## M'-yttrium tantalate in P2/c, Hf-for-Y substitution, 25% Hf-doped
DFT-PBEsol results
remark: doubtful
ΔV/V (per-atom volumes): -3.058 %

## Ga2AlP2Sb (100) surface in I-4m2, 6.1 Å thick layer
DFT-PBE results
surface energy per unit area: 0.66 J/m^2

## chalcopyrite silver thiogallate in I-42d
r²SCAN+D4 results
average volume per atom: 21.2 Å³ per atom
lab value: volume 21.30 Å³/atom (diffraction)

## CdI2-type platinum diselenide, 2D sheet, 1-layer-thick film
vdW-DF-C09 results
formation energy from the elements: -0.18 eV/atom

## Sr2GaSbO6 in P4/mbm, neutral missing Ga atom, supercell of 40 atoms
DFT (r2SCAN) results
maximum site-projected spin moment: 0.399 μB

## ScZr4AlN2 in P-6m2
DFT-PBE results
electronic DOS in a window of about ±0.4 eV centered on the Fermi energy: 0.670 states/eV per atom

## IrCoSi2 (iridium cobalt silicide), thin (001)-oriented layer, ca. 9 Å thick, outermost iridium exchanged for platinum
PBE+SOC results
electron work function: 4.75 eV

## Al5BN6 in R3, Si-for-B substitution, site fraction 1/4
DFT (r2SCAN) results
substitutional energy: 1.64 eV

## ZnAlGaSe4 (zinc aluminum gallium selenide) in I-4
DFT-PBEsol results
transverse sound velocity v_t of the polycrystalline aggregate: 2.315 km/s
Debye temperature Θ_D from the average sound velocity: 266.8 K

## PtPdGeSi (100) surface in Pmn2_1, 5.4 Å thick layer
DFT-PBE results
mean NN distance: 2.433 Å
distance between the top and bottom atomic planes of the slab: 3.678 Å
separation of the closest pair of atoms: 2.385 Å

## Cd3Zn3TeS2Se3 in P31m, neutral Cd vacancy, 36-atom cell
r²SCAN+D3(BJ) results
remark: doubtful: the moment doesn't fit the electron count, so bands are partly filled on this k-mesh
net spin magnetic moment per cell: 1.3 μB
maximum site-projected spin moment: 0.241 μB

## ordered FeSe0.5Te0.5 (11-20) surface in P-6m2, 5.8 Å thick layer
DFT-PBEsol results
electron work function: 4.68 eV